crystal	space group	method	remark	result	expt.
K$_{2}$HgS	Fm$\bar{3}$m, #225	DFT-r2SCAN	-	net moment 0.00 μB/atom	-
ScMgAl$_{2}$B$_{2}$C$_{2}$	P3m1, #156	DFT-r2SCAN	-	volume 11.0 Å³/atom	-
Pb$_{3}$Zn$_{3}$(TeO$_{6}$)(PO$_{4}$)$_{2}$	P321, #150	DFT-HSE06	-	volume 14.0 Å³/atom	volume 13.74 Å³/atom (293 K, diffraction)
KB2PO6	Cc	DFT-r2SCAN	-	density 2.93 g/cm³; energy above competing phases 32 meV/atom; cohesive energy 5.85 eV/atom	-
Eu$_{2}$Cr$_{5}$O$_{10}$	P$\bar{1}$, #2	r2SCAN+U	the magnetic order is undecided	largest atomic moment 6.31 μB; magnetisation 0.55 T; size of the spin polarisation at Fermi level 100 %; lead of parallel spins over the best other order -26 meV per magnetic atom	-
gallium orthoniobate	C2/m, #12	DFT-r2SCAN	-	density 5.04 g/cm³; energy above competing phases -11 meV/atom; cohesive energy 6.00 eV/atom	-
Ag2MoCl6	R-3	r2SCAN+U+rVV10	-	density 4.23 g/cm³; energy above competing phases 34 meV/atom	-
Fe$_{2}$SbO$_{6}$	P2$_{1}$, #4	DFT-r2SCAN	-	calculated least direct gap 1.06 eV	-